ordered Ge0.3Si0.7 (R3m), +0.75% biaxial strain in the (0001) plane by Tersoff (force field) => elastic strain energy 1.480 meV/atom, average in-plane stress (σxx + σyy)/2 (tensile > 0) 1.511 GPa
ordered ZnSe0.6S0.2Te0.2 (Cm) by GGA-PBEsol (remark: without LO-TO splitting) => maximum zone-center phonon frequency (no LO-TO splitting) 308 cm^-1
TiTaPtAl5 (Pmm2) by HSE06 => atomic volume 15.6 A^3/atom
KNbTe2 (P-6m2) by GGA-PBEsol (remark: without LO-TO splitting) => maximum zone-center phonon frequency (no LO-TO splitting) 263 cm^-1
SrAl2Ge2O8 (P-3) by PET-OMat-S (machine-learned potential) (remark: without LO-TO splitting) => maximum zone-center phonon frequency (no LO-TO splitting) 1037 cm^-1
27R-SiC (R3m), +0.8% biaxial strain in the (0001) plane by r²SCAN => elastic strain energy 2.532 meV/atom, average in-plane stress (σxx + σyy)/2 (tensile > 0) 4.833 GPa
CaMgVI6 (P312), -1% biaxial strain in the (0001) plane by PBEsol+DMFT => largest long-lived d-shell local moment in the paramagnetic state 3.013 Bohr magnetons, highest instantaneous on-site magnetic moment of the d electrons 3.100 Bohr magnetons
Li2BaAsP (I4mm) by SOGGA11-X => atomic volume 20.8 A^3/atom
ordered Cs0.75Rb0.25Br0.75I0.25 (Amm2) by GGA-PBEsol => aggregate shear-wave velocity VS 1.216 km s⁻¹, elastic-constant Debye temperature TD 112.0 K
Mo2RuCu (Fm-3m) by GGA-PBEsol => atomic volume 14.1 A^3/atom
Cu2In2STe3 (C2) by r²SCAN => softest optical mode frequency at q = 0 (negative if unstable) 55.56 cm^-1
Zr3GeO8 (I-42m) by PET-MAD-S 1.6 (machine-learned potential) => atomic volume 11.0 A^3/atom; vs expt.: volume 10.91 Å³/atom (diffraction)
tetragonal molybdenum(IV) oxide by r²SCAN (remark: without LO-TO splitting) => maximum zone-center phonon frequency (no LO-TO splitting) 605 cm^-1; vs expt.: MoO2 (monoclinic, P21/c): highest zone-centre phonon 740 cm⁻¹ (film, Raman spectroscopy)
CuGa3P2Se2 (P-4m2) by AM05 (remark: without LO-TO splitting) => maximum zone-center phonon frequency (no LO-TO splitting) 362 cm^-1
ordered Mg0.75Zn0.25O (Cmmm), +2% biaxial strain in the (001) plane by LDA => elastic strain energy 8.555 meV/atom, average in-plane stress (σxx + σyy)/2 (tensile > 0) 7.233 GPa
Al3InAs4 (P-43m), at 1.5 GPa by HSE06 => calculated electronic band gap 2.18 eV
Fr2PdH6 (Fm-3m) by optB86b-vdW => softest optical mode frequency at q = 0 (negative if unstable) 46.47 cm^-1
Hg2IrCu3 (R-3m) by BEEF-vdW => near-Fermi-level density of states (DOS, window half-width ≈ 0.4 eV) 0.446 states/eV per atom
ordered ScTe0.5Se1.5 (Cm) by r²SCAN => near-Fermi-level density of states (DOS, window half-width ≈ 0.4 eV) 0.260 states/eV per atom, highest Γ-point phonon frequency of the simulation cell 262.8 cm^-1, E_mix (ref. ScTe2 and ScSe2, both Immm) -20.58 meV/atom
CuHg2GaTe2SeS (P1) by LDA => E_form -0.28 eV per atom
AuCuZn4 (C2/m) by r²SCAN => atomic volume 14.0 A^3/atom
Mg2ScPd3 (P4/mmm) by BEEF-vdW => E_form -0.79 eV per atom
dipotassium tetrafluorozincate (K2ZnF4) (I4/mmm) by HSE06 => calculated electronic band gap 6.71 eV
BaPb3O4 (I4mm), +0.75% uniaxial strain along [100] by r2SCAN+rVV10 => elastic strain energy 0.293 meV/atom, uniaxial tensile stress (negative in compression) 0.624 GPa